Computed values

* NpCuGe (P63/mmc): r2SCAN maximum on-site magnetic moment 3.73 μB, net magnetization 0.78 T, absolute spin polarisation at the Fermi level 86 %, energy by which FM order is favored over the best competing order 25 meV per magnetic atom
* GdRu2Si (Cmcm): r2SCAN (remark: the magnetic order is undecided) maximum on-site magnetic moment 7.07 μB, net magnetization 1.18 T, absolute spin polarisation at the Fermi level 1 %, energy by which FM order is favored over the best competing order 1 meV per magnetic atom
* Cs2NbF6 (P-3m1): r2SCAN (remark: the magnetic order is undecided) maximum on-site magnetic moment 0.49 μB, net magnetization 0.00 T, energy by which FM order is favored over the best competing order -1 meV per magnetic atom
* Ba7ScW8O32 (I-4): B3LYP (remark: the magnetic order is undecided) maximum on-site magnetic moment 0.68 μB, net magnetization 0.01 T
* Ba2VS4 (P21/m): r2SCAN (remark: the magnetic order is undecided) maximum on-site magnetic moment 0.85 μB, net magnetization 0.06 T
* Pb16CrZr15O48 (P1): r2SCAN (remark: the magnetic order is undecided) maximum on-site magnetic moment 1.62 μB, net magnetization 0.02 T, energy by which FM order is favored over the best competing order 0.0 meV per magnetic atom
* Ti6Nb17MoO36 (P1): r2SCAN (remark: the magnetic order is undecided) maximum on-site magnetic moment 0.43 μB, net magnetization 0.01 T, energy by which FM order is favored over the best competing order 0.0 meV per magnetic atom
* Lu16Cu15FeO48 (P1): r2SCAN+U (remark: the magnetic order is undecided) maximum on-site magnetic moment 3.18 μB, net magnetization 0.00 T, energy by which FM order is favored over the best competing order -9 meV per magnetic atom
* YCrO3 (Pnma): r2SCAN+rVV10 maximum on-site magnetic moment 2.33 μB, net magnetization 0.00 T, energy by which FM order is favored over the best competing order -37 meV per magnetic atom; vs lab value: ordered moment = 2.45 μB (for Cr, at 12 K, by neutron diffraction, on a powder)
* Mn2Pd6Cu (Immm): r2SCAN maximum on-site magnetic moment 4.13 μB, net magnetization 0.00 T, absolute spin polarisation at the Fermi level 0.00 %, energy by which FM order is favored over the best competing order -79 meV per magnetic atom
* MgTi (P4/nmm): r2SCAN (remark: the magnetic order is undecided) maximum on-site magnetic moment 0.36 μB, net magnetization 0.08 T, absolute spin polarisation at the Fermi level 22 %, energy by which FM order is favored over the best competing order 0.0 meV per magnetic atom
* HgMnTeO6 (P312): r2SCAN+U maximum on-site magnetic moment 2.63 μB, net magnetization 0.31 T, energy by which FM order is favored over the best competing order 1 meV per magnetic atom
* Nb4Au (R-3m): r2SCAN (remark: the magnetic order is undecided) maximum on-site magnetic moment 0.07 μB, net magnetization 0.05 T, absolute spin polarisation at the Fermi level 0.00 %, energy by which FM order is favored over the best competing order 1 meV per magnetic atom
* GeVF5 (C2/c): r2SCAN (remark: the magnetic order is undecided) maximum on-site magnetic moment 1.51 μB, net magnetization 0.24 T, energy by which FM order is favored over the best competing order 0.0 meV per magnetic atom
* Pt2MnAl (I4/mmm): r2SCAN maximum on-site magnetic moment 3.97 μB, net magnetization 0.88 T, absolute spin polarisation at the Fermi level 15 %, energy by which FM order is favored over the best competing order 53 meV per magnetic atom
* Sc5Sb3 (P63/mcm): r2SCAN (remark: the magnetic order is undecided) maximum on-site magnetic moment 0.36 μB, net magnetization 0.08 T, absolute spin polarisation at the Fermi level 1 %, energy by which FM order is favored over the best competing order 2 meV per magnetic atom
* Cd3Zn12VSe16 (R3m): r2SCAN (remark: the magnetic order is undecided) maximum on-site magnetic moment 2.38 μB, net magnetization 0.05 T, energy by which FM order is favored over the best competing order -1 meV per magnetic atom
* Sc12Ni6Ge (Im-3): r2SCAN maximum on-site magnetic moment 0.02 μB, net magnetization 0.03 T, absolute spin polarisation at the Fermi level 24 %
* Ba3RuO6 (P21/c): r2SCAN maximum on-site magnetic moment 1.05 μB, net magnetization 0.00 T, energy by which FM order is favored over the best competing order -1 meV per magnetic atom
* BaNiIr2 (R3m): r2SCAN (remark: the magnetic order is undecided) maximum on-site magnetic moment 0.55 μB, net magnetization 0.00 T, absolute spin polarisation at the Fermi level 0.00 %, energy by which FM order is favored over the best competing order -3 meV per magnetic atom
* Cu18Sc17MoO36 (P-3m1): r2SCANh (remark: the magnetic order is undecided) maximum on-site magnetic moment 1.71 μB, net magnetization 0.04 T
* K2NiF4-type Rb2NiF4: r2SCAN maximum on-site magnetic moment 1.70 μB, net magnetization 0.00 T, energy by which FM order is favored over the best competing order -67 meV per magnetic atom
* CoSn (P63/mmc): r2SCAN (remark: the magnetic order is undecided) maximum on-site magnetic moment 1.35 μB, net magnetization 0.00 T, absolute spin polarisation at the Fermi level 0.00 %, energy by which FM order is favored over the best competing order -3 meV per magnetic atom
* Fe2Rh5Si (Pbam): r2SCAN maximum on-site magnetic moment 3.41 μB, net magnetization 1.08 T, absolute spin polarisation at the Fermi level 10 %, energy by which FM order is favored over the best competing order 71 meV per magnetic atom
* Ce2Ni3Ru3B4 (P6/mmm): r2SCAN maximum on-site magnetic moment 0.70 μB, net magnetization 0.14 T, absolute spin polarisation at the Fermi level 35 %, energy by which FM order is favored over the best competing order 8 meV per magnetic atom
* LuCo2 (P63/mmc): r2SCAN maximum on-site magnetic moment 1.68 μB, net magnetization 0.68 T, absolute spin polarisation at the Fermi level 44 %, energy by which FM order is favored over the best competing order 60 meV per magnetic atom
* Ba6Ru3O14 (P3): r2SCAN maximum on-site magnetic moment 1.55 μB, net magnetization 0.00 T, absolute spin polarisation at the Fermi level 100 %, energy by which FM order is favored over the best competing order -6 meV per magnetic atom
* Rb4OsO4 (C2/m): r2SCAN maximum on-site magnetic moment 0.81 μB, net magnetization 0.00 T, energy by which FM order is favored over the best competing order -1 meV per magnetic atom
* Heusler Co2TiSn: r2SCAN maximum on-site magnetic moment 1.25 μB, net magnetization 0.42 T, absolute spin polarisation at the Fermi level 100 %, energy by which FM order is favored over the best competing order 122 meV per magnetic atom; vs lab value: ordered moment = 1.03 μB (for Co, Moment per Co), saturation moment per atom = 0.49 μB (full Heusler)
* YCoGe (Pnma): r2SCAN maximum on-site magnetic moment 1.37 μB, net magnetization 0.00 T, absolute spin polarisation at the Fermi level 0.00 %, energy by which FM order is favored over the best competing order -65 meV per magnetic atom
* Ca7Ce8Re8InH48 (F-43m): r2SCAN (remark: the magnetic order is undecided) maximum on-site magnetic moment 0.97 μB, net magnetization 0.07 T, energy by which FM order is favored over the best competing order -3 meV per magnetic atom
* V5Te4 (C2/m): r2SCAN+rVV10 maximum on-site magnetic moment 2.24 μB, net magnetization 0.17 T, absolute spin polarisation at the Fermi level 41 %